Compound	Case	Method	Cell volume per atom [Å3/atom]	measured
body-centered cubic K	-2% biaxial strain in the (001) plane	optPBE-vdW	70	unstrained K (Im-3m): volume = 75.62 Å³/atom (diffraction)